[PBE] In6C3TeS2 (Cm): avg. distance from Te to its 4 NNs = 2.848 Å, avg. distance from S to its 4 NNs = 2.689 Å
[rVV10] 3R-MoTe2 (R3m), sheet, 4 layers: nearest-neighbor distance averaged over all atoms = 2.765 Å, thickness between the outermost atoms = 25.02 Å, average interlayer spacing = 7.123 Å
[optB88-vdW] BaGa2As2 (barium gallium arsenide) (P21/c), (010) surface, slab thickness = 20.2 Å: calculated lowest direct bandgap = 0.775 eV
[r2SCAN+rVV10] Mg4PBr5 (P-62m), (10-10) surface, slab thickness = 6.8 Å (remark: doubtful: it includes the strain energy of another functional's geometry): surface energy = 0.21 J/m2
[rSCAN] WMo2 intermetallic (P-3m1), +1.2% in-plane biaxial strain, (0001)-oriented (pseudocubic {111}): average DOS within approximately ±0.4 eV of the Fermi level = 0.558 states/eV per atom
[PET-MAD-S 1.6 (machine-learned potential)] Ba2CaF6 (P-3m1): V/N = 17.7 Å^3/atom
[r2SCAN] ordered Sn0.6Si0.4 (Cm): a-axis length = 7.469 Å, lattice constant b = 4.354 Å, c = 17.81 Å, crystallographic density Dx = 4.772 g cm⁻³, nearest-neighbor distance averaged over all atoms = 2.571 Å, avg. distance from Si to its 4 NNs = 2.593 Å
[PBE] anti-NiAs-type niobium(III) nitride, (10-10) surface, slab thickness = 10.2 Å: average DOS within approximately ±0.2 eV of the Fermi level = 0.500 states/eV per atom
[PET-OMat-S (machine-learned potential)] InGaNSb (P3m1) (remark: without LO-TO splitting): highest-frequency Γ mode without LO–TO splitting = 496 cm^-1
[PET-MAD-S 1.6 (machine-learned potential)] GeSi2N4 (Imma), Al substituting for Ge, 1 in 4: substitutional energy = -2.20 eV
[PBE] B2 IrAl (remark: doubtful: it includes the strain energy of another functional's geometry): formation energy = -0.94 eV atom⁻¹ [experiment: formation enthalpy = -185.5 kJ/mol (powder, direct synthesis calorimetry)]
[PBEsol] In3Al2GaN6 (indium aluminum gallium nitride) (Cm), As substituting for N (AsN) (site 4 of 4), 1 of 24 replaced: calculated HOMO-LUMO gap = 0.056 eV, calculated maximum bandgap in the neighbourhood of the Fermi energy = 0.204 eV
[PBEsol+D3(BJ)] Bi3AsSb4Se6Te6 (Pm) (remark: doubtful: the gap is so narrow that the bands may be inverted): harmonic average of the effective mass of holes over crystal directions = 0.129 mₑ
[LDA] BaPbSr2Hf4O12 (I4/mmm) (remark: doubtful: it includes the strain energy of another functional's geometry): mixing energy relative to BaSrHf2O6 and PbSrHf2O6 in the P4/mmm structure = -0.361 meV atom⁻¹
[PBEsol] Au2InGa2 intermetallic, film with its surfaces parallel to the (0001) planes, thickness t ≈ 13 Å (ordered-cell indices): a-axis length = 4.233 Å, nearest-neighbor distance averaged over all atoms = 2.618 Å, thickness between the outermost atoms = 10.68 Å
[PBEsol] ordered Zr0.5Ti0.5O2 (I41/a): highest Γ-point phonon frequency of the simulation cell = 761.7 cm^-1
[PBEsol] BaSrZnWO6 (F-43m): V/N = 12.8 Å^3/atom
[LDA] iron tetraboride (FeB4) (Pnnm) (remark: doubtful): average DOS within approximately ±0.4 eV of the Fermi level = 0.312 states/eV per atom
[PET-OMat-S (machine-learned potential)] magnesium germanium nitride (MgGeN2) (P3m1): elastic constant C44 = 57.31 GPa
[PBE] CoNiGeSi (Pmn21), Ga substituting for Co, 12.5% Ga: average DOS within approximately ±0.4 eV of the Fermi level = 0.329 states/eV per atom
[r2SCAN] Ir2B3 (C2/m), (100) surface, 15.7 Å film: average DOS within approximately ±0.2 eV of the Fermi level = 0.244 states/eV per atom
[PBEsol] SnCdSe2 (tin cadmium selenide) (P4/mmm), In substituting for Cd (InCd), 1 of 8 replaced: average DOS within approximately ±0.4 eV of the Fermi level = 0.207 states/eV per atom
[PBEsol] ordered Sn0.25Si0.75 (Pmn21): formation energy = 0.09 eV atom⁻¹
[PBEsol] Si4Ge3C (P-43m): V/N = 17.9 Å^3/atom